When Ga2SeS (space group R3m) (+1% uniaxial strain along [1-100]) is calculated with DD-RSH-CAM+SOC, the calculated smallest direct gap is 2.305 eV.
When Ba₂SrPbSe₄ (barium strontium lead selenide) (space group P2/m, monoclinic) (+1.5% biaxial strain in the (001) plane) is calculated with hybrid DFT (HSE06), the calculated smallest direct gap is 2.916 eV.
We ran hybrid DFT (HSE06) on KCl₃ (potassium chloride) (space group R-3m, rhombohedral) and found that its calculated smallest direct gap is 4.339 eV.
When ordered Hf₀.₅Zr₀.₅O₂ (space group P2₁/m, monoclinic) is calculated with hybrid DFT (HSE06), the calculated smallest direct gap is 6.128 eV.
When ordered CaTe₀.₂Se₀.₈ (space group Immm, orthorhombic) is calculated with DFT-PBEsol, the calculated smallest direct gap is 1.782 eV.
We ran DFT-PBEsol on Y₂O₂Se (space group P-3m1, trigonal) (-3% uniaxial strain along [11-20], other dimensions held) and found that its calculated smallest direct gap is 2.288 eV.
When ordered RbAuSe₀.₅Te₀.₂₅S₀.₂₅ (space group Imm2, orthorhombic) is calculated with r²SCAN0, the calculated smallest direct gap is 3.857 eV.
When CaCdHgF₆ (calcium cadmium mercury fluoride) (space group Imm2, orthorhombic) is calculated with hybrid DFT (HSE06), the calculated smallest direct gap is 4.592 eV.
We ran hybrid DFT (HSE06) on Cd₄Zn₃S₆Se (space group R3m, rhombohedral) (-1% biaxial strain in the (0001) plane) and found that its calculated smallest direct gap is 1.681 eV, its energy relative to the unstrained cell is 1.620 meV/atom and its mean in-plane stress, positive in tension is -1.116 GPa.
We ran DD-RSH-CAM on Al4N3P (space group Cm) and found that its calculated smallest direct gap is 1.591 eV.
When Pt2Cu2AsPS4 (space group Cm) (at 8 GPa) is calculated with hybrid DFT (HSE06), the calculated smallest direct gap is 1.442 eV.
We ran hybrid DFT (HSE06) on LiZnAsO₄ (space group I-4, tetragonal) (on the lattice of LiZnPO4) and found that its calculated smallest direct gap is 5.566 eV.
When InGaAl₄P₂As₄ (space group Cm, monoclinic) is calculated with hybrid DFT (HSE06), the calculated smallest direct gap is 2.454 eV.
We ran hybrid DFT (HSE06) on AlB₄P₃As₂ (space group R3m, rhombohedral) (at 6 GPa) and found that its calculated smallest direct gap is 2.273 eV.
When ordered K₀.₅Rb₀.₅BiS₂ (space group C2, monoclinic) is calculated with DSH, the calculated smallest direct gap is 3.180 eV.
When RuO₄ (ruthenium oxide) (space group C2/c, monoclinic) (at 6 GPa) is calculated with DD-PBE0, the calculated smallest direct gap is 4.498 eV.
When Ga2PBi (space group I-42d) is calculated with HSEsol, the calculated smallest direct gap is 0.595 eV.
When SnCl₂ (tin chloride) (space group C2/m, monoclinic) (+2.4% biaxial strain in the (100) plane) is calculated with DD-RSH-CAM, the calculated smallest direct gap is 3.847 eV. As measured, unstrained SnCl2 (Pnma) has a band gap of 3.9 eV (300 K, diffuse reflectance).
When BaMg2O3 (space group Immm) is calculated with hybrid DFT (HSE06), the calculated smallest direct gap is 4.928 eV.
We ran r²SCAN+D4 on K₂HOCl (space group P2₁/m, monoclinic) and found that its calculated smallest direct gap is 4.542 eV.
When Li₃AgCl₄ (lithium silver chloride) (space group R3m, rhombohedral) (+2% biaxial strain in the (0001) plane) is calculated with DD-PBE0, the calculated smallest direct gap is 6.079 eV.
When GaAl2N3 (space group P4/nmm) (at 10 GPa) is calculated with DFT (r2SCAN), the calculated smallest direct gap is 3.377 eV. Experiment gives GaAl2N3 (alloy, P63mc) a band gap of 4.87 eV (film, optical transmittance and reflectance).
We ran rev-vdW-DF2 on Sc₅C₃N (space group P6₃mc, hexagonal) (+4.5% shear strain between [0001] and [1-100]) (remark: doubtful: the gap is so narrow that the bands may be crossed or inverted) and found that its calculated smallest direct gap is 0.042 eV.
We ran rVV10 on TeSe₂ (space group C2, monoclinic) (-1.6% uniaxial strain along [010]) (remark: doubtful: it relaxed to a cell whose proportions differ from the given one's by over 8%) and found that its calculated smallest direct gap is 0.372 eV.
We ran hybrid DFT (HSE06) on Cu₂CdIn₂Se₃S₂ (space group Cm, monoclinic) and found that its calculated smallest direct gap is 0.956 eV and its hole mass (harmonic mean over directions) is 0.374 m_e.
When RbCsTe (rubidium cesium telluride) (space group P4/nmm, tetragonal) is calculated with hybrid DFT (HSE06), the calculated smallest direct gap is 2.341 eV.
We ran MN12-SX on RhAsSe (space group P2₁3, cubic) (+0.75% biaxial strain in the (111) plane) and found that its calculated smallest direct gap is 2.283 eV.
When Rb₂K₃AgO₂Te (space group Pmm2, orthorhombic) (+3% biaxial strain in the (100) plane, other dimensions held) is calculated with TASK, the calculated smallest direct gap is 3.141 eV.
When CdTe (cadmium telluride) (space group P4₂/mnm, tetragonal) is calculated with DD-r²SCANH, the calculated smallest direct gap is 2.018 eV. Experimentally, CdTe (sphalerite, F-43m) has a band gap of 1.5 eV (at Γ).
When Sr2TeF2 (space group I4/mmm) is calculated with hybrid DFT (HSE06), the calculated smallest direct gap is 3.493 eV.
We ran AM05 on Cs₃PS₃ (space group R3m, rhombohedral) and found that its calculated smallest direct gap is 2.593 eV.
When gamma-Sr₂GeSe₄ (-2.25% biaxial strain in the (001) plane) is calculated with DFT (LDA), the calculated smallest direct gap is 1.564 eV. As measured, unstrained Sr2GeSe4 (Ama2) has a band gap of 2.0 eV (optical).